Crystal	Space group	experiment	Method	Remark	Formation energy per atom [eV per atom]
BaCaSb4	Pm	-	PET-OMat-S (machine-learned potential)	-	-0.65
WSiC2	R3m	-	r2SCAN meta-GGA	doubtful: it includes the strain energy of another functional's geometry	0.25
trigonal SrInAs	P3m1, No. 156	-	DFT (PBEsol)	-	-0.70
SnBi2Te4	I-4m2	SnBi2Te4 (R-3m): formation enthalpy -170.5 kJ/mol (298 K, EMF)	DFT (PBEsol)	-	-0.13
rhombohedral ordered PbGe0.5Sn0.5	R3m, No. 160	-	r2SCAN meta-GGA	doubtful: it includes the strain energy of another functional's geometry	0.19
monoclinic Ba2LaTaO6	C2/m, No. 12	-	SevenNet-l3i5+D3(BJ) (machine-learned potential)	-	-3.18
trigonal HfZrTiN3	P3m1, No. 156	-	DFT (PBEsol)	-	-1.94
ZrO2	Pca21	ZrO2 (monoclinic, P21/c): formation enthalpy -263.1 kcal/mol (298 K)	LAK	doubtful: it includes the strain energy of another functional's geometry	-3.79
orthorhombic RbCoNiF6	Imma, No. 74	-	PBE+U	-	-2.50
rhombohedral ordered GaP0.8As0.2	R3m, No. 160	-	DFT (PBEsol)	-	-0.39
rhombohedral PbSnI6	R3, No. 146	-	r2SCAN+D3(BJ)	doubtful: it includes the strain energy of another functional's geometry	-0.78
tetragonal Ca2ZrTiO6	P4/mmm, No. 123	-	DFT (PBE)	doubtful: it includes the strain energy of another functional's geometry	-3.07
AuScO2	P4mm	-	DFT (PBE)	doubtful: it includes the strain energy of another functional's geometry	-1.48
In2Ga2P3As	R3m	-	PET-OMat-S (machine-learned potential)	-	-0.27
orthorhombic HfSi2O6	C222, No. 21	-	DFT-LDA	-	-3.16
VMoSe3Te	P3m1	-	MACE-MPA-0 (machine-learned potential)	doubtful: it includes the strain energy of another functional's geometry	-0.57
NbSnS4	C2/m	-	SCAN	doubtful: it includes the strain energy of another functional's geometry	-0.74
tetragonal Nb2WCrN2	P4mm, No. 99	-	DFT (PBEsol)	-	-0.89
orthorhombic HfW2NbC4	Pmm2, No. 25	-	WC	-	-0.18
monoclinic Ga3AlN2As2	Cm, No. 8	-	DFT (PBE)	-	-0.19
trigonal LaFeO3	P3m1, No. 156	LaFeO3 (Pnma): formation enthalpy -1374 kJ/mol, or -2.848 eV/atom (298 K)	DFT (PBE)	-	-2.09
orthorhombic InAlAsP	Pmm2, No. 25	-	DFT (PBEsol)	-	-0.33
cubic TiW	Pm-3m, No. 221	-	DFT (PBEsol)	-	0.09
WC-type HfN	-	HfN (B1, Fm-3m): formation enthalpy -88.2 kcal/mol (298 K)	DFT-LDA	-	-1.81